When Y2Pt2O7 in Fd-3m is calculated with G₀W₀@r²SCAN, the bandgap calculated with G0W0 is 3.14 eV.

We ran r²SCAN+rVV10 on a (010) slab of Hf₄CaSr₃O₁₂ in Pm (remark: from the mean of two faces 1.4 eV apart) and found that its EA (semi-local DFT) is 0.63 eV and its semilocal ionization energy is 5.44 eV.

When a (101̄) slab of Y₂Ga₃Al₃B₈O₂₄ in P1 is calculated with DFT-r2SCAN, the surface energy is 0.95 J m-2.

When a (102) slab of chalcopyrite cadmium tin diarsenide is calculated with r²SCAN+rVV10, the surface energy is 0.70 J m-2.

We ran DFT-r2SCAN on LaBa₂O₃ in Immm and found that its mass density is 6.53 g cm⁻³, its formation energy ΔEcp relative to the most competing phases is 60 meV/atom, its cohesive energy is 5.62 eV per atom and its N(EF) is 0.27 per eV per atom.

We ran DFT-r2SCAN on a (411) slab of Au₈Ag in I4/mmm and found that its surface energy is 0.97 J m-2.

When Ni₇CoSi₈ in Pm is calculated with DFT-r2SCAN, the formation enthalpy is -0.47 eV per atom.

When alpha-molybdenum(IV) telluride is calculated with optB86b-vdW, the formation enthalpy is -0.25 eV per atom. As measured, MoTe2 (P21/m) has a formation enthalpy of -84 kJ/mol (powder, 298.15 K, quoted from O'Hare and Hope).

When TaLa₂N₃ in C2/c is calculated with DFT-r2SCAN, the formation enthalpy is -1.51 eV per atom.

When a (110) slab of Tl₂Pd in I4/mcm is calculated with DFT-r2SCAN, the r²SCAN adsorption energy of H is -0.18 eV, the r²SCAN adsorption energy of S is -0.895 eV and the r²SCAN adsorption energy difference ΔE_H* − ΔE_S* is 0.72 eV.

We ran DFT-HSE06 on tetragonal perovskite cesium lead iodide dibromide in P4/mbm and found that its computed smallest direct band-gap energy Eg,dir is 2.15 eV.

When V₃CrO₆ in P1 is calculated with r²SCAN+U, the bulk modulus B0 is 223 GPa.

We ran DFT-r2SCAN on a neutral missing Se atom in InCu₂BSe₄ in I4̄ and found that its change in net magnetic moment per vacancy is 0.00 μB.

We ran DFT-r2SCAN on ThSbSe in P4/nmm and found that its formation enthalpy is -1.45 eV per atom.

We ran DFT-r2SCAN on InAg₃Mg₂La₃ in Amm2 and found that its mass density is 6.40 g cm⁻³, its formation energy ΔEcp relative to the most competing phases is 9 meV/atom, its cohesive energy is 3.27 eV per atom and its N(EF) is 0.90 per eV per atom.

We ran DFT-r2SCAN on Ce5Ga2Ge in I4/mcm and found that its formation enthalpy is -0.58 eV per atom.